formula & space group & case & theory & remark & result & experiment \\
\hline
SnS2 & Fd-3m, No. 227 & - & GGA-PBEsol & - & frequency of the lowest Γ-point optical mode (negative values denote imaginary frequencies) 57.51 cm-1; average lattice thermal conductivity at 300 K 6.192 W/m-K; orientation-averaged phonon thermal conductivity at 300 K for isotopically pure material 6.298 W/m-K & SnS2 (P-3m1): thermal conductivity = 3.45 W/(m K) (nanostructure, 16 nm, in the basal plane, 295 K, microfabricated thermoelectric measurement platform) \\
CdZn2S2Se & C222, No. 21 & +1% (001) biaxial strain & HSE06 hybrid DFT & - & longest Cd–neighbour distance in the first coordination sphere 2.579 Å; strain component in the direction normal to (001) -0.832 % & - \\
NbMoN & P4/nmm, No. 129 & -1% (001) biaxial strain & MACE-MPA-0 (machine-learned potential) & - & total energy per atom referenced to zero strain 3.973 meV atom⁻¹; average in-plane normal stress (+ tensile, − compressive) -5.274 GPa & - \\
Mg3AlB8 & P6/mmm, No. 191 & - & GGA-PBEsol & - & electronic DOS in a window of about ±0.4 eV centered on the Fermi energy 0.194 states/eV per atom; Voigt–Reuss–Hill shear modulus 136.0 GPa; modulus of elasticity (Hill average) 319.4 GPa; C11 498.0 GPa; C12 64.44 GPa; C13 12.41 GPa & - \\
BaAu2GaGe & F222 & - & MS-PBEl & - & electronic DOS in a window of about ±0.4 eV centered on the Fermi energy 0.456 states/eV per atom & - \\
W2MnRu & Fm-3m, No. 225 & - & rMS-RPBEl & - & electronic DOS in a window of about ±0.2 eV centered on the Fermi energy 1.037 states/eV per atom; degree of spin polarisation around E_F 21.88 %; largest single-site spin moment (m_max) 2.026 μ_B & - \\
FeGaGe & F-43m, No. 216 & - & SevenNet-l3i5 (machine-learned potential) & - & V/N 15.3 Å^3/atom & - \\
RbK2LaBr6 & R3, No. 146 & - & r2SCAN meta-GGA & - & formation energy from the elements -2.22 eV/atom & - \\
Hf4C2AsSe & P-6m2, No. 187 & - & PET-MAD-S 1.6 (machine-learned potential) & - & formation energy from the elements -1.26 eV/atom & - \\
Ga2SbN2As & P3m1, No. 156 & - & SOGGA & - & K_0 94 GPa & - \\
Ta2B & R3m, No. 160 & - & r2SCAN meta-GGA & - & ρ_0 × λ (∥ c) 58.52 10⁻¹⁶ Ω m² & - \\
HfMg & P4/nmm & on the lattice of HfCd & AM05 & doubtful & mean Fermi speed 4.129 10⁵ m/s & - \\